Compound	Symmetry	Case	lab value	Method	Remark	Result
PbHg3SeTe3	P4/mmm	-	-	DFT-PBEsol	-	formation energy -0.12 eV per atom
Na2FeO4 (sodium ferrate(VI))	Cmcm	antiferromagnetic order between adjacent (001) planes	-	hybrid DFT (HSE06)	-	calculated smallest direct gap 3.212 eV; largest spin moment on one atom 1.515 μB
CdZn2O3	Cm	-1.5% uniaxial deformation along [100]	-	DFT-PBEsol	-	volume 13.1 Å³ per atom
Ta3Ir2Co6Al	Cm	at p = 3 GPa	-	DFT-PBEsol	-	lattice constant a 8.118 Å; lattice constant b 4.934 Å; lattice constant c 8.176 Å; density 14.13 g/cm³; mean distance to the nearest neighbour 2.398 Å; shortest distance from Ta to its first shell of neighbours 2.471 Å
NaBaZrBiO6	P4/nmm	-	-	DFT (r2SCAN)	-	lattice constant a 5.887 Å; lattice constant c 8.364 Å; density 6.376 g/cm³; mean distance to the nearest neighbour 2.238 Å; shortest distance from O to its first shell of neighbours 2.011 Å; longest distance from O to its first shell of neighbours 2.169 Å
Sc2CO	P-6m2	-	-	DFT-PBE	-	calculated band gap 0.00 eV
In2GaAlO6	P-6m2	+1% (0001) biaxial strain	-	DFT-PBE	without LO-TO splitting	highest zone-center phonon 701 cm⁻¹
MoRhCo2	P3m1	-	-	SevenNet-0 (machine-learned potential)	-	elastic constant C44 33.04 GPa; Poisson's ratio (Hill average) 0.401; longitudinal speed of sound in a polycrystal 4.804 km/s; transverse speed of sound in a polycrystal 1.955 km/s; elastic Debye temperature 279.8 K
Al3P2As	P3m1	-1% uniaxial deformation along [0001]	-	DFT-PBEsol	-	volume 21.1 Å³ per atom
NaLiBa2As2	P-62m	-	-	DFT (r2SCAN)	doubtful: it includes the strain energy of another functional's geometry	formation energy -1.08 eV per atom
InAl2P3	P3m1	-	-	DFT-PBE	-	bulk modulus 74 GPa
NiCu4	R-3m	-	-	EAM (force field)	-	shear modulus (Hill average) 57.53 GPa; Young's modulus (Hill average) 151.1 GPa; elastic constant C11 236.5 GPa; elastic constant C12 96.51 GPa; elastic constant C13 75.88 GPa; elastic constant C33 245.5 GPa
HfGeO4 (hafnium germanate)	Cmmm	-	-	DFT-PBE	-	electron effective mass 0.32 electron masses
Si11GeN16	P1	-2% uniaxial deformation along [001]	-	GFN1-xTB (tight binding)	-	energy relative to the unstrained cell 3.386 meV/atom; uniaxial stress, positive in tension -4.666 GPa
W5S6Se4	Cm	-2.4% (001) biaxial strain	-	PBE+D3(BJ)	doubtful	electron effective mass 0.49 electron masses
MnZrO3	R-3	-0.8% uniaxial deformation along [1-100]	-	DFT-PBEsol	doubtful	electron effective mass 2.27 electron masses
GaN (gallium(III) nitride)	P63/mmc	-	GaN (P63mc): volume 11.52 Å³/atom (diffraction)	GFN1-xTB (tight binding)	-	volume 11.3 Å³ per atom
Sr2MgWO6 (strontium magnesium tungstate)	I4/m	-	optical gap 3.6 eV (onset of absorption, approximate)	vdW-DF-C09	-	calculated band gap 2.95 eV
TaMoGeSi3	Amm2	-1.5% (001) biaxial strain	-	DFT-PBEsol	-	lattice constant a 4.534 Å; lattice constant b 4.537 Å; lattice constant c 8.109 Å; density 8.637 g/cm³; mean distance to the nearest neighbour 2.629 Å; shortest distance from Mo to its first shell of neighbours 2.630 Å
double perovskite Ba2NiMoO6	Fm-3m	at p = 4 GPa	-	DFT (LDA)	-	magnetic moment 0.19 μB per atom
TiYAl2O6	P-3m1	-	-	DFT (r2SCAN)	-	spin polarisation near the Fermi level 100 %; largest spin moment on one atom 0.915 μB
Au3NbSe4	P-43m	-	-	DFT (r2SCAN)	-	bulk modulus 34 GPa
SrHfSb2Te2	P4mm	-2.25% biaxial strain in the (100) plane	-	r2SCAN0	-	calculated band gap 0.00 eV
SnGeSe2	-	2D form, strained +2% along both in-plane axes	-	revTPSS	-	hole mass (harmonic mean over directions) 0.196 m_e
In2TeSe	Cm	-0.8% uniaxial strain along [100]	-	PBE+D3(BJ)	-	lattice constant a 21.50 Å; lattice constant b 4.194 Å; lattice constant c 8.891 Å; density 5.612 g/cm³; mean distance to the nearest neighbour 2.725 Å; shortest distance from In to its first shell of neighbours 2.664 Å
layered lithium cobaltate	R-3m	-	volume 8.04 Å³/atom (298 K, diffraction)	DFT-PBE	-	volume 8.3 Å³ per atom
rutile cobalt difluoride	-	+1.6% (001) biaxial strain	unstrained CoF2 (rutile, P42/mnm): ordered moment 2.57 μB (powder, for Co, neutron diffraction)	PW91	-	largest spin moment on one atom 2.643 μB; energy relative to the unstrained cell 2.048 meV/atom; mean in-plane stress, positive in tension 2.039 GPa
InSe (indium(II) selenide)	-	2D form	-	LAK	-	calculated band gap 1.84 eV
ThGa2	I41/amd	(001) biaxial strain, ε∥ = +1.6%, ε⊥ = 0	-	DFT-PBEsol	-	lowest optical phonon at the zone centre (negative if imaginary) 48.88 cm⁻¹
TaWSe2Te2	P3m1	-1.5% (0001) biaxial strain	-	PBE+D3(BJ)	-	strain normal to the (0001) plane 0.792 %
BiSbTe3	-	sheet	-	PBE+D3(BJ)	-	electron affinity 4.30 eV
Pt2CuAl6	P-3m1	at p = 2 GPa	-	DFT (r2SCAN)	-	volume 16.4 Å³ per atom